First-principles data

Q: What does revPBE give for SrFI (P63/mmc)?
A: The min. optical phonon freq. at Γ (imag. as negative) is 45.18 1/cm.

Q: What does PBEsol give for ordered AlAs₀.₅Sb₀.₅ (Pmn2₁) (uniaxial strain ∥ [010]: -1.5%)?
A: The mean atomic volume is 26 A^3/atom.

Q: What does PBE give for Ni₂PdCo (Pmm2) (biaxially strained by +2.4% in the (010) plane, cell otherwise fixed)?
A: The net spin moment is 0.9 μ_B/atom.

Q: What does PBEsol give for ordered AlP₀.₅As₀.₅ (Pmn2₁) (biaxially strained by +1.6% in the (001) plane, cell otherwise fixed)?
A: The strain energy is 6.394 meV per atom and the half-trace of the in-plane stress tensor (compression negative) is 2.926 GPa.

Q: What does PBE give for Ga₂CS (P3m1) (+2% (0001) biaxial strain)?
A: The strain energy is 9.465 meV per atom and the half-trace of the in-plane stress tensor (compression negative) is 4.529 GPa.

Q: What does r2SCAN+rVV10 give for Pd₃Li₂SO₈ (R-3m)?
A: The mean atomic volume is 11 A^3/atom.

Task: estimate the PBEsol result for ordered Mg₀.₄Cd₀.₄Hg₀.₂S (R3m) (uniaxially strained by -2.25% along [0001], zero transverse strain).
Answer: nearest-neighbor distance averaged over all atoms 2.465 angstrom, min. S–1NN distance 2.418 angstrom and d_max from S to its first coordination shell 2.525 angstrom

Q: What does r2SCAN+D3(BJ)-ATM give for SnZnN₂ (P-6m2)?
A: The formation energy per atom is 0.7 eV/atom.

Q: What does PBEsol give for Al₃InNAs₃ (Cm) (+2% (001) biaxial strain)?
A: The computed band gap Eg is 0.5 eV.

Q: What does PBE+U give for FeCu₃Rb₄F₁₂ (Amm2)?
A: The unit-cell parameter a is 4.063 angstrom, the b-axis length is 8.476 angstrom and the c-axis lattice parameter is 17.61 angstrom.

Q: What does r2SCAN give for an isolated sheet of ZrSSe (under an in-plane biaxial strain of +3%)?
A: The harmonic average of the effective mass of holes over crystal directions is 0.254 mₑ, the strain energy is 19.34 meV per atom and the average in-plane stress (tensile positive) is 2.430 N/m.

Q: What does MACE-MPA-0 (machine-learned potential) give for PbBi5 (P-62m) (at 3 GPa)?
A: The mean atomic volume is 30 A^3/atom.

Q: What does BLYP give for Au₃Pd₂Ir (C2/m) (-2.4% (100) biaxial strain)?
A: The mean atomic volume is 18 A^3/atom.

Q: What does PBE+D3(BJ) give for WMoS2Se2 (Pm) (-3% biaxial strain in the (001) plane) (remark: doubtful)?
A: The electron band mass is 0.46 mₑ.

Task: estimate the PET-OMat-S (machine-learned potential) result for EuBa₂Si₆ (P-3m1) (remark: without LO-TO splitting).
Answer: highest phonon wavenumber at q = 0 (without LO–TO splitting) 406 1/cm

Task: estimate the PBEsol result for AuSi₂N₃ (Cmc2₁) (-1.2% (100) biaxial strain).
Answer: mean atomic volume 11 A^3/atom

Q: What does PBE give for In2AlP3 (P-3m1)?
A: The mean atomic volume is 20 A^3/atom.

Q: What does TPSS give for ReCoGe2 (P21) (on the lattice of ReCoSi2)?
A: The mean density of states in a window of roughly ±0.2 eV centred on EF is 0.410 states/eV per atom.

Task: estimate the PBEsol result for AlNi₃ (Fm-3m).
Answer: min. optical phonon freq. at Γ (imag. as negative) 190.2 1/cm

Task: estimate the PBE result for TiHfC (R3m) (+1% (0001) biaxial strain).
Answer: mean atomic volume 15 A^3/atom

Task: estimate the PBEsol result for TaCu₃Te₃Se (R3m) (-2.4% (10-10) biaxial strain).
Answer: strain energy 8.058 meV per atom

Q: What does HSE06@PBE give for an isolated sheet of GeBi₂Te₄ (under an in-plane biaxial strain of -0.8%) (remark: doubtful)?
A: The electron affinity (EA) is 4.4 eV.

Q: What does MACE-MPA-0 (machine-learned potential) give for NiPd₂CoGe₄ (Pm) (-1.5% (001) biaxial strain)?
A: The mean atomic volume is 15 A^3/atom.

Task: estimate the revPBE result for wurtzite GaAs (P63mc).
Answer: mean atomic volume 25 A^3/atom
Measurements on GaAs (F-43m) find a volume of 22.59 Å³/atom (diffraction).

Task: estimate the PBE+D3(BJ) result for NbLaBa₂O₆ (C2/m).
Answer: Debye temperature derived from elastic moduli 347.6 K

Task: estimate the PBEsol result for CuMnCa₂O₆ (P4/mmm).
Answer: mean atomic volume 10 A^3/atom

Task: estimate the PBE+D3(BJ) result for zinc-blende AlAs (F-43m) (at 3 GPa).
Answer: harmonic average of the effective mass of holes over crystal directions 0.254 mₑ

Task: estimate the PBEsol result for PbSiCSn (Pmm2).
Answer: mean atomic volume 22 A^3/atom

Task: estimate the PBE result for an isolated sheet of ordered Sn₀.₅Ge₀.₅O (εxx = +2.4%, other strain components zero, x ∥ shortest lattice vector).
Answer: E_vac − E_VBM 5.4 eV

Q: What does PBE+D3 give for an isolated sheet of ordered Cd₀.₅Hg₀.₅Br₂ (remark: doubtful)?
A: The harmonic average of the effective mass of holes over crystal directions is 0.973 mₑ.

Task: estimate the PBEsol result for Al₂ZnNiBe₂ (Pm) (under 12 GPa pressure).
Answer: mean density of states in a window of roughly ±0.4 eV centred on EF 0.293 states/eV per atom

Task: estimate the CHGNet 0.3.0 (machine-learned potential) result for Ni₂BiInO₆ (R3) (remark: without LO-TO splitting).
Answer: highest phonon wavenumber at q = 0 (without LO–TO splitting) 458 1/cm